Calculated properties

Ti6C5Se in C2/m / r2SCAN meta-GGA / ⟨dNN⟩ (Se site, 6-fold coordination): 2.442 angstrom
hexagonal dipotassium disulfide in P-62m / HSE06 hybrid DFT / computed Eg: 2.62 eV
MnWC2 in P63/mmc / DFT (PBEsol) / incompressibility: 380 GPa
monoclinic Si5Ge6C in Pm, at 1.5 GPa / r2SCAN meta-GGA / volume: 19.3 Å3/atom
cubic Sr6TaO8 in Fm-3m, ε_biax = -3% in the (001) plane / MS-PBEl / DOS within ~0.4 eV of EF: 0.295 states/eV per atom / elastic strain energy: 16.94 meV atom⁻¹ / average in-plane stress (tensile positive): -5.080 GPa
trigonal Ru3Ag2Co7 in P3m1 / DFT (PBEsol) / density: 10.47 g/cm3 / average nearest-neighbor distance ⟨dNN⟩: 2.484 angstrom / unit-cell edge length a: 2.618 angstrom / c-axis length: 24.91 angstrom / ⟨dNN⟩ (Ag site, 12-fold coordination): 2.677 angstrom
rhombohedral carbon dioxide in R-3c / rVV10 (remark: without LO-TO splitting) / highest optical phonon frequency at Γ: 2312 cm^-1; vs measured: CO2 (alpha-CO2 (cubic), Pa-3): highest zone-centre phonon = 2344 cm⁻¹ (film, 65 K, infrared transmission spectroscopy)
monoclinic C6H8N2O2 in P2_1/c, ε_biax = -1% in the (010) plane / PET-OMAD-S+D3(BJ) (machine-learned potential) / elastic strain energy: 0.200 meV atom⁻¹ / average in-plane stress (tensile positive): -0.377 GPa
orthorhombic potassium niobate, at 10 GPa / HSE06 hybrid DFT (remark: doubtful) / hole effective mass (harmonic mean over directions): 1.369 mₑ
Zr2CoNiSi2 in C2/m / HSE12s / volume: 14.6 Å3/atom
WSe2 in P-6m2, +1.8% shear strain between [11-20] and [1-100] / DD-RSH-CAM / computed Eg: 1.61 eV; vs measured: unstrained WSe2 (2H): band gap = 1.2 eV (indirect, bulk)
hexagonal Hf6CdBi2 in P-62m / SevenNet-l3i5 (machine-learned potential) (remark: doubtful: it relaxed to a cell whose proportions differ from the given one's by over 8%) / formation enthalpy: -0.05 eV atom⁻¹